Computed values

According to DFT-r2SCAN, InBr (Cmcm, #63) has a unit-cell edge length a of 4.573 Å, a unit-cell parameter b of 12.417 Å and a lattice parameter c of 4.581 Å. Experiment gives it a = 4.46, b = 12.39, c = 4.73 Å (diffraction, on the paper's own axes). According to vdW-DF-cx, Fe2MnSi (Fm-3m) has a unit-cell edge length a of 5.536 Å. When it is measured, a = 5.671 Å (L2_1). At the BEEF-vdW level, Cu2BaGeS4 (P3121, #152) shows a formation energy per atom of -0.85 eV per atom. At the HSE06+D3 level, SiB6 (Pm-3m, #221) (remark: D3 may have made this false) shows a calculated VBM–CBM gap of 0.52 eV. In experiments on SiB6 (Pnnm), the band gap is 0.5 eV (approximate).